First-principles data

## BaIrGe3 (I4mm, tetragonal)
r2SCAN meta-GGA results
bulk elastic modulus: 90 GPa

## scheelite-type scandium vanadate (I41/a, tetragonal)
r2SCAN meta-GGA results
E_ST (hole): 0.25 eV
self-trapped hole level depth: 0.97 eV

## BaCoSi (P4/nmm, tetragonal)
r2SCAN meta-GGA results
formation energy from the elements: -0.41 eV/atom

## Li7Ag2As3 (P63/mcm, hexagonal)
HSE06 hybrid DFT results
calculated minimum direct band gap: 0.21 eV
calculated band gap with SOC: 0.14 eV

## BeAl2C2 (I-4, tetragonal)
r2SCAN meta-GGA results
formation energy from the elements: 0.00 eV/atom

## alpha-niobium dioxide
r2SCAN meta-GGA results
bulk elastic modulus: 237 GPa
measured: bulk modulus 235 GPa

## Zn5O2F6 (P4332, cubic), ion: Mn2+
a hybrid's calculation of manganese's light (HSE06 ΔSCF on r²SCAN+U's structure, scaled to measurement) results
luminescence energy of divalent manganese: 2.42 eV

## AgZnInSe3 (Cm, monoclinic), (001) slab
r²SCAN+rVV10 results
surface energy γ: 0.52 J/m2

## Pt2CuHg2 (Cmmm, orthorhombic)
DFT-LDA results
volume: 16.1 Å3/atom

## rubidium cadmium bromide (Pnma, orthorhombic), (111) slab
r2SCAN meta-GGA results
remark: perhaps lowered by a distortion
surface energy γ: 0.21 J/m2

## rhombohedral antimony selenide
r²SCAN+rVV10 results
rigidity modulus: 22 GPa
Young's modulus E: 55 GPa

## Li2MgAl20 (I4/mmm, tetragonal)
r2SCAN meta-GGA results
density ρ: 2.55 g/cm^3
cohesive energy: 3.35 eV/atom
total density of states (TDOS) at E_F: 0.339 per eV per atom

## α-strontium metatantalate
HSE06 hybrid DFT results
ε_s: 49.0
measured: SrTa2O6 (phase not stated): static permittivity 110

## WNiP (P-62m, hexagonal)
DFT-LDA results
volume: 11.8 Å3/atom

## ordered Mg0.5Zn0.5Pd (I4/mmm, tetragonal), (112) slab
r2SCAN meta-GGA results
work function Φ: 4.34 eV

## NaNbSb (P4/nmm)
r²SCAN+rVV10 results
bulk elastic modulus: 53 GPa

## MgInAlSnSb4 (P222, orthorhombic)
r²SCAN+rVV10 results
calculated E_g: 0.00 eV

## Ir5Pt6Cu4 (P-3m1, trigonal)
r2SCAN meta-GGA results
volume: 14.0 Å3/atom

## rhombohedral lanthanum ferrite (R-3c, rhombohedral)
HSE06 hybrid DFT results
calculated E_g: 3.73 eV

## Cr4HO6 (R3)
r²SCAN+U results
volume: 8.9 Å3/atom

## Mg2Hf5O12 (P1, triclinic)
r2SCAN meta-GGA results
density ρ: 8.72 g/cm^3
energy relative to the most stable decomposition products: 36 meV/atom
cohesive energy: 7.24 eV/atom

## K2ZnB2O5 (C2/c, monoclinic)
r²SCAN, with faces that a learned potential relaxed and DFT didn't results
formation energy of a 5 nm nanoparticle from MLIP-relaxed slabs (no DFT relaxation): -2.226 eV/atom

## Rb2NbO3 (C2/m)
r2SCAN meta-GGA results
rigidity modulus: 24 GPa
Young's modulus E: 63 GPa

## Mg4CdS5 (I4/m)
HSE06+D3 results
calculated minimum direct band gap: 3.38 eV
calculated band gap with SOC: 3.09 eV
density ρ: 3.55 g/cm^3
energy relative to the most stable decomposition products: 25 meV/atom

## KNbO2 (P63/mmc, hexagonal)
r2SCAN meta-GGA results
remark: no self-trapped carrier was found
self-trapping energy E_ST for electrons: 0.00 eV

## TaW3Si8 (P4/mmm, tetragonal)
r2SCAN meta-GGA results
density ρ: 9.69 g/cm^3
energy relative to the most stable decomposition products: 25 meV/atom
cohesive energy: 6.09 eV/atom
total density of states (TDOS) at E_F: 0.24 per eV per atom

## Y2MgSiO6 (P21/c, monoclinic)
r2SCAN meta-GGA results
volume: 10.3 Å3/atom

## Bi2NiO4 (P4/ncc, tetragonal)
r2SCAN meta-GGA results
rigidity modulus: 35 GPa
Young's modulus E: 90 GPa

## Zr4VMoC2N2 (Pmma, orthorhombic)
r2SCAN meta-GGA results
magnetization M: 0.00 Bohr magnetons per atom

## BaMn3Co8Ge3As2 (P-4m2)
r2SCAN meta-GGA results
rigidity modulus: 47 GPa
Young's modulus E: 122 GPa

## nepheline (NaAlSiO4) (P63)
r2SCAN meta-GGA results
volume: 12.6 Å3/atom
measured: volume 13.09 Å³/atom (diffraction)

## D019 Fe3Ge (P63/mmc), (21-30) surface
r2SCAN meta-GGA results
surface energy γ: 1.70 J/m2